VB2 (vanadium diboride) (#194)
functional: r2SCAN+rVV10
electronic density of states near the Fermi level (within about 0.4 eV): 0.206 states/eV per atom
Voigt–Reuss–Hill shear modulus: 245.5 GPa
Young's modulus E in the Hill approximation: 568.8 GPa
c11: 585.6 GPa
c12: 105.5 GPa
c13: 122.5 GPa
observed: VB2 (P6/mmm): Young's modulus 510 GPa

one-dimensional long-period superstructure PdCu3 (#123)
functional: GGA-PBEsol
electronic density of states near the Fermi level (within about 0.4 eV): 0.299 states/eV per atom

ordered Hf0.5Ti0.5MoSi4 (#6), -0.8% isotropic strain within the (100) plane
functional: GGA-PBEsol
electronic density of states near the Fermi level (within about 0.4 eV): 0.411 states/eV per atom
E_strained − E_unstrained: 1.375 meV atom⁻¹
average of the two in-plane principal stresses (tension taken as positive): -1.968 GPa

Li3TiAl2O6 (C2/m)
functional: GGA-PBEsol
remark: doubtful
electronic density of states near the Fermi level (within about 0.4 eV): 0.288 states/eV per atom
spin polarization near EF: 98.06 %

FeVO4 (iron orthovanadate) (#22)
functional: r²SCAN
electronic density of states near the Fermi level (within about 0.4 eV): 0.119 states/eV per atom
highest spin magnetic moment among all atomic sites: 3.666 μ_B
observed: FeVO4 (P-1): ordered moment 4.51 μB (for Fe, the largest of three sites, along the ellipse's major axis, at 2 K, by neutron diffraction)

WMoN2 (Cc), -2% biaxial strain in the (001) plane
functional: r²SCAN
electronic density of states near the Fermi level (within about 0.4 eV): 0.357 states/eV per atom
E_strained − E_unstrained: 14.03 meV atom⁻¹
average of the two in-plane principal stresses (tension taken as positive): -11.00 GPa

SnCdO2 (Cm), Cm order with 33% unlike pairs
functional: revPBE+D3(BJ)
electronic density of states near the Fermi level (within about 0.4 eV): 0.083 states/eV per atom

TiMoN2 (#174)
functional: PW91
electronic density of states near the Fermi level (within about 0.4 eV): 0.201 states/eV per atom